Crystal & Symmetry & Case & Method & Volume [Å^3/atom] & experimental value \\
\hline
TiTaC2 & R-3m & - & DFT (PBE) & 10.7 & - \\
W3GeSi5 & Fmm2 & - & r2SCAN meta-GGA & 13.7 & - \\
WN & P63mc & - & MACE-MPA-0 (machine-learned potential) & 12.0 & WN (P-6m2): volume 10.23 Å³/atom (diffraction) \\
FeTaO2Se2 & #10 & under uniaxial strain of +1.5% in the [001] direction & PET-OMat-S (machine-learned potential) & 16.9 & - \\
cobalt nickel silicide CoNi4Si10 & #87 & - & DFT (PBEsol) & 12.8 & - \\
ordered Cd0.5Hg0.5S0.5Se0.5 & #160 & - & PW91 & 27.6 & - \\
SnGeSi4 & Imm2 & -2.25% biaxial strain in the (001) plane & PET-OMat-S (machine-learned potential) & 22.6 & - \\
copper aluminum oxide CuAl2O4 & #227 & - & DFT (PBEsol) & 9.4 & volume 9.40 Å³/atom (diffraction) \\
In5GaSbPAs4 & Pm & - & DFT (PBE) & 29.2 & - \\
TlSe-type TlInTe2 & - & biaxially strained by +2% in the (110) plane & DFT-LDA & 30.9 & unstrained TlInTe2 (I4/mcm): volume 32.38 Å³/atom (diffraction) \\
strontium bismuth tantalum oxide Sr2BiTaO6 & #25 & - & rev-vdW-DF2 & 16.8 & - \\
manganese iridium germanide Mn4Ir7Ge6 & #229 & - & DFT (PBE) & 15.4 & - \\
ordered In0.5Al0.5P0.5Sb0.5 & #160 & under uniaxial strain of -1% in the [11-20] direction & DFT (PBE) & 28.1 & - \\
ordered ZnS0.25Se0.75 & #6 & - & DFT (PBEsol) & 21.6 & - \\
InSc2BN4 & #119 & - & rSCAN & 11.0 & - \\
ordered In0.5Al0.5N & #166 & - & WC & 10.5 & - \\
magnesium nickel sulfide MgNi4S6 & #148 & under uniaxial strain of -0.5% in the [0001] direction & DFT (PBEsol) & 14.2 & - \\
rubidium vanadium manganese oxide RbVMnO6 & #74 & biaxially strained by +2.25% in the (100) plane & DFT-LDA & 12.8 & - \\
platinum nickel sulfide PtNiS2 & #47 & biaxially strained by -3% in the (001) plane & DFT (PBEsol) & 16.2 & - \\
hafnium titanium nitride Hf4Ti3N7 & #12 & - & r2SCAN meta-GGA & 10.8 & - \\
yttrium scandium aluminum nitride Y3Sc4AlN8 & #6 & - & PET-OMat-S (machine-learned potential) & 12.5 & - \\
NbMoS3Se & #156 & at p = 6 GPa & PBE+D3(BJ) & 17.0 & - \\
PbMg3Se2Te2 & #8 & - & MACE-MPA-0 (machine-learned potential) & 32.7 & - \\
27R-SiC & R3m & +4.5% uniaxial strain along [0001] & MACE-MPA-0 (machine-learned potential) & 11.0 & unstrained SiC (27-layer polytype, R3m): volume 10.34 Å³/atom (diffraction) \\